Formula	Space group	Case	Method	Remark	Result	measured
(001) YbPtGe surface	Pnma, #62	7.4 Å film	DFT (PBEsol)	-	electronic density of states near the Fermi level (within about 0.2 eV) 2.115 states/eV per atom	-
Mn2Fe	C2/c	-	DFT (PBEsol)	-	formation energy from the elements -0.06 eV atom⁻¹	-
BaSrSi	F-43m	-	DFT (PBEsol)	-	mean atomic volume 38.3 Å³ per atom	-
La2Ag4ZnAl3	C222, #21	neutral native lanthanum interstitial, 30-atom cell, from the pure elements	optB88-vdW	doubtful: it includes the strain energy of another functional's geometry	E_f 3.77 eV	-
scheelite-type CaMoO4	I41/a	Gd substituting for Ca, 1 in 4	HISS	-	calculated widest DOS gap near the Fermi level E_F 3.671 eV; calculated E_LUMO − E_HOMO 0.600 eV; M_tot per cell 8 Bohr magnetons; maximum local spin moment 6.897 Bohr magnetons	undoped CaMoO4 (tetragonal scheelite, I41/a): band gap = 4.5 eV (single crystal, optical absorption)
TaNbMo2Co10Al2	Imm2	-	DFT (r2SCAN)	-	mass density 9.642 g/cm³; nearest-neighbor distance averaged over all atoms 2.455 angstrom; lattice parameter along the a axis 5.282 angstrom; unit-cell edge length b 8.271 angstrom; lattice parameter c 8.744 angstrom; average distance d_avg from Ta to the 12 nearest atoms 2.584 angstrom	-
(110) Pt5Cu4 surface	I4/mmm, #139	11.4 Å film	DFT (r2SCAN)	-	nearest-neighbor distance averaged over all atoms 2.641 angstrom; film thickness (nucleus to nucleus) 9.438 angstrom; separation of the closest pair of atoms 2.629 angstrom	-
K5AuP2	R-3m, #166	-	DFT (PBEsol)	-	mean atomic volume 29.3 Å³ per atom	K5AuP2 (P63/mmc): volume = 32.18 Å³/atom (diffraction)
Co2ZrSi2	I4/mmm, #139	tungsten-on-zirconium substitution, 1 in 5	TM	-	electronic density of states near the Fermi level (within about 0.4 eV) 0.532 states/eV per atom	-
MoWIr2Rh6Ni6	I-42m, #121	-	MACE-MPA-0 (machine-learned potential)	-	formation energy from the elements -0.03 eV atom⁻¹	-
Cs2PbSnGeTe4	Cm, #8	-	DFT (r2SCAN)	-	mean atomic volume 39.3 Å³ per atom	-
TiCoGe	P63mc	-	DFT (PBEsol)	-	electronic density of states near the Fermi level (within about 0.2 eV) 1.014 states/eV per atom; Voigt–Reuss–Hill shear modulus 65.88 GPa; polycrystalline Young's modulus (Hill) 174.7 GPa; single-crystal elastic constant C11 294.4 GPa; single-crystal elastic constant C12 164.8 GPa; single-crystal elastic constant C13 115.9 GPa	-
Hf2TiSiO8	I-4m2, #119	aluminum-on-silicon substitution, 1 in 4	DFT (r2SCAN)	-	lattice parameter along the a axis 6.682 angstrom; lattice parameter c 6.214 angstrom; average distance from the dopant site to its 4 nearest neighbors 1.746 angstrom; relative change in mean atomic volume 0.849 %	-
K2PbCr2O8	R-3m, #166	neutral vacancy on the chromium sublattice, 26-atom cell	DD-r2SCANH	-	calculated widest DOS gap near the Fermi level E_F 4.159 eV; calculated E_LUMO − E_HOMO 4.159 eV	-
ZnHg3S2Se2	C2	-	hybrid DFT (HSE06)	-	calculated bandgap energy 0.70 eV	-
CaPd2GaGe	P4/nmm	neutral Ge-on-Pd antisite (4-fold site), 30-atom cell	optB88-vdW	-	electronic density of states near the Fermi level (within about 0.4 eV) 0.485 states/eV per atom	-